When CrF3K in I4/mcm is calculated with vdW-DF-C09, the volume is 13.9 Å³ per atom. Measurements on it find a volume of 14.69 Å³/atom (diffraction).